DFT results

At the r2SCAN+D4 level, Li4YP2 in R-3m shows a ΔHf of -0.96 eV/atom.
At the r2SCAN with independent particles and G0W0's gap, where absorption reaches 1 per μm level, Ga4 Ge1 Sb2 Se1 in I-42m shows a photon energy at which the absorption coefficient reaches 1 μm⁻¹ of 0.70 eV.
At the phonons at Γ and the response to a field (r2SCAN+U) level, ilmenite-type CuVO3 in R-3 (temperature: 900, bands: hse06, carriers: holes, doping: 19) shows a low-frequency dielectric constant used as input to AMSET of 30.0 and an effective phonon energy for polar optical scattering of 53 meV.
According to r2SCAN+rVV10, Bi1 In2 Te1 in R-3m has an imaginary part of the interband dielectric function averaged over 800–2500 nm of 17.4, a mean absorption cross section per unit volume of a small sphere in water at wavelengths from 700 to 1350 nm of 5.6 μm² per μm³ and a mean absorption cross section per unit volume of a small sphere in water at wavelengths from 400 to 700 nm of 11.7 μm² per μm³.
At the r2SCAN+rVV10 level, Cs3Au3As2 in R-3m shows a volume of 32.3 A^3/atom.
At the r²SCAN level, Al1 N3 Sc4 in P63/mmc shows a volume of 13.8 A^3/atom.
According to r2SCAN, from the optical spectrum, Ge4 La3 Pd7 in Immm has an intraband plasma energy ħω_p of 2.57 eV.
When SrAl12O19 (P63/mmc) is measured, the band gap is 7.6 eV (magnetoplumbite, approximate). According to G0W0 with the Bethe-Salpeter equation (from r2SCAN), SrAl12O19 in P63/mmc has a theoretical optical gap E_opt from G_0W_0 plus the Bethe-Salpeter equation of 7.57 eV, a lowest direct exciton energy (G0W0+BSE) of 7.57 eV and a binding energy Eb of the lowest singlet exciton (G₀W₀ bands) of 0.433 eV.
At the r²SCAN level, O8 Si1 Ti3 in I-42m shows a volume of 9.3 A^3/atom.
At the r²SCAN level, the (110) face of luzonite-type In0.25Ga0.75N shows a specific surface energy of 1.79 J m⁻².
At the r²SCAN level, Y2AlGe2Si in Pnma shows a density ρ of 5.02 g cm⁻³, an E_compound − E_competing phases of 41 meV per atom, a cohesive energy (E_coh) of 4.71 eV/atom and a density of states at the Fermi energy of 0.37 per eV per atom.
According to r²SCAN, Mn2 Te4 Zn1 in Fd-3m has a bulk modulus K of 51 GPa.
At the r²SCAN level, the (100) face of Fe12 Mn17 in I-43m shows a specific surface energy of 1.98 J m⁻².
According to Boltzmann equation in the hybrid HSE06, In2 Mg3 S6 in C2/m (temperature: 300) has an average lattice thermal conductivity at 300 K (HSE06) of 1.6 W/m·K, a lowest directional lattice thermal conductivity at 300 K from the Boltzmann transport equation with HSE06 of 1.35 W/m·K, a ratio of maximum to minimum directional lattice thermal conductivity at 300 K from the Boltzmann transport equation with HSE06 of 1.42, an average phonon broadening relative to mode frequency at 300 K from the BTE with the HSE06 hybrid functional of 5.97 % and a coherence fraction κC/κL at 300 K (HSE06, BTE) of 23.93 %.
As measured, TlGaSe2 (monoclinic, C2/c) has a band gap of 1.95 eV (indirect). According to r²SCAN, TlGaSe2 in I4/mcm has a theoretical band-gap energy of 0.85 eV.
Experiment gives YAl3(BO3)4 (R32) an optical gap of 7.29 eV (vacuum-ultraviolet transmission cutoff). According to HSE, YAB (yttrium aluminium borate) in R32 has a theoretical band-gap energy of 7.39 eV.
At the a constant relaxation time in r2SCAN with spin-orbit coupling level, LiGe3SbTe5 in R3m (temperature: 600) shows an undoped Seebeck coefficient at 600 K of 41 uV/K.
At the r²SCAN level, C3 Ga1 V4 in P63/mmc shows a Fermi velocity (RMS average) of 2.67 10⁵ m/s, a plasma frequency ωp along a of 2.99 eV, a plasma frequency along the b axis of 2.99 eV and a Drude plasma frequency for E ∥ c of 1.40 eV.
According to r2SCAN+rVV10, N2S3O in P212121 has a bulk modulus K of 10 GPa.
According to r²SCAN, the (510) surface of Hf5N2 in C2/c has a specific surface energy of 2.07 J m⁻².
According to rev-vdW-DF2, Bi1 Sb3 Te6 in R3m has a density ρ of 6.68 g cm⁻³ and an E_compound − E_competing phases of -1 meV per atom.
According to HSE06, with r2SCAN's spin-orbit correction, N6 Sr7 Ti1 in Pbcn has a theoretical photodiode band gap of 2.41 eV.
At the r²SCAN level, GeMoO4 in I41md shows an inverse absorption coefficient α⁻¹ at 30.4 nm from time-dependent density functional theory of 11.4 nm, an inverse absorption coefficient α⁻¹ at 58.4 nm from time-dependent density functional theory of 6.1 nm, a TD-DFT reflectivity R at λ = 30.4 nm of 1.7 % and a TD-DFT reflectivity R at λ = 58.4 nm of 16.8 %.
At the r²SCAN level, Ta2GaSb3 in P-4m2 shows a volume of 20.4 A^3/atom.